According to PBE0@PBE, SSeI4 [Cmmm, No. 65] (2 GPa) has a calculated direct band gap of 2.002 eV.
At the GGA-PBEsol level, Zr4CN3 [Pm-3m, No. 221] (ε_biax = +1.2% in the (001) plane) shows a calculated density of 7.094 g cm⁻³, a ⟨d_NN⟩ of 2.281 angstrom, a shortest C nearest-neighbour distance of 2.281 angstrom, a longest C bond length in the first coordination shell of 2.318 angstrom and a relative change in the (001) interplanar spacing of -0.422 %.
At the MACE-MPA-0 (machine-learned potential) level, PbSi4CGe4 [Imm2, No. 44] shows a K_0 of 70 GPa.
At the r²SCAN level, In4PAs3 [Cm, No. 8] shows a cell volume per atom of 27.8 Å³ per atom.
According to GGA-PBEsol, Li6S2HI [C2, No. 5] has a cell volume per atom of 18.1 Å³ per atom.
According to GGA-PBE, VCo2 [P-3m1, No. 164] has an E_form of 0.06 eV per atom.
At the LDA level, WMoNi2 [Pmm2, No. 25] (ε_biax = +0.8% in the (100) plane) (remark: doubtful) shows an average v_F of 3.297 10⁵ m/s.
According to HSEsol, WMoSTe3 [P3m1, No. 156] (uniaxial ε_[11-20] = +2%, ε_⊥ = 0) has a calculated direct band gap of 1.112 eV.
According to GGA-PBE, B2 TiRu [Pm-3m, No. 221] (remark: without LO-TO splitting) has a highest phonon wavenumber at q = 0 (without LO–TO splitting) of 218 cm⁻¹.
According to LDA, ZrSn3Te8 [P-3m1, No. 164] (remark: doubtful: it includes the strain energy of another functional's geometry) has an E_form of -0.23 eV per atom.
At the SCAN level, Ti2SiGe [Pmma, No. 51] shows a cell volume per atom of 17.2 Å³ per atom.
According to rev-vdW-DF2, NiSb2F12 [P-1, No. 2] has an E_form of -2.20 eV per atom.
At the GGA-PBE level, V3PbC [Pm-3m, No. 221] shows a calculated E_CBM − E_VBM over the mesh k-points only (may exceed the true E_g, taken as 0 if below 0.1 eV) of 0.00 eV.
At the B3LYP level, MgTe [Fm-3m, No. 225] shows a calculated direct band gap of 3.312 eV. Experiment gives MgTe (zincblende, F-43m) a band gap of 3.4 eV (direct, low temperature).
At the PET-OMat-S (machine-learned potential) level, AlBO3 [R-3c, No. 167] (with the lattice vectors of CrBO3) (remark: without LO-TO splitting) shows a highest phonon wavenumber at q = 0 (without LO–TO splitting) of 1138 cm⁻¹.
At the GGA-PBEsol level, alpha-cristobalite SiO2 [P4_12_12, No. 92] (ε_biax = -1% in the (100) plane) shows a cell volume per atom of 14.6 Å³ per atom. When unstrained SiO2 (P41212) is measured, the volume is 14.27 Å³/atom (diffraction).